cubic MnNi4Al3 in No. 229; r²SCAN; net spin moment 0.00 μB/atom
monoclinic BiSe2 in No. 12; rev-vdW-DF2; net spin moment 0.00 μB/atom
monoclinic Ti2VO5 in No. 15; HSE; net spin moment 0.00 μB/atom
HfSe2S in P21/m; r2SCAN+rVV10; net spin moment 0.00 μB/atom
monoclinic CsTe2S4 in No. 14; r²SCAN; net spin moment 0.00 μB/atom
monoclinic KCl5 in No. 8; rev-vdW-DF2; net spin moment 0.00 μB/atom
orthorhombic LaRhSb in No. 62; r²SCAN; net spin moment 0.00 μB/atom
tetragonal ZnBeSi2N4 in No. 82; r²SCAN; net spin moment 0.00 μB/atom
monoclinic Ag5Hg4P8Cl5 in No. 12; r²SCAN; net spin moment 0.00 μB/atom
trigonal Sc3Fe8Al in No. 156; r²SCAN; net spin moment 0.00 μB/atom
orthorhombic La2NiSn6 in No. 38; r²SCAN; net spin moment 0.00 μB/atom
RbNaZrS3 in C2/c; r2SCAN+rVV10; net spin moment 0.00 μB/atom
orthorhombic Y12Co5Bi in No. 71; r²SCAN (remark: the magnetic order is undecided); net spin moment 0.00 μB/atom
BaS3 in P-421m; r²SCAN; net spin moment 0.00 μB/atom
cubic VFeCoGe in No. 216; r²SCAN; net spin moment 0.50 μB/atom; vs measured: VFeCoGe (alloy, Im-3m): saturation moment per atom 0.4481 μB (100 K, magnetization isotherm to 3 T)
orthorhombic Na2AuBi in No. 63; r²SCAN; net spin moment 0.00 μB/atom
orthorhombic ZrGe3 in No. 63; r²SCAN; net spin moment 0.00 μB/atom
monoclinic KLiSi2O5 in No. 4; HSE; net spin moment 0.00 μB/atom
cubic RbB6 in No. 221; r²SCAN; net spin moment 0.00 μB/atom
alpha-Li3N; r²SCAN; net spin moment 0.00 μB/atom
cubic antiperovskite Na3OCl; r²SCAN; net spin moment 0.00 μB/atom
hexagonal EuZnSi in No. 194; r²SCAN; net spin moment 2.34 μB/atom
cubic Ti6IrGa in No. 200; r²SCAN; net spin moment 0.46 μB/atom
hexagonal Y2FeIr3 in No. 194; r²SCAN; net spin moment 0.00 μB/atom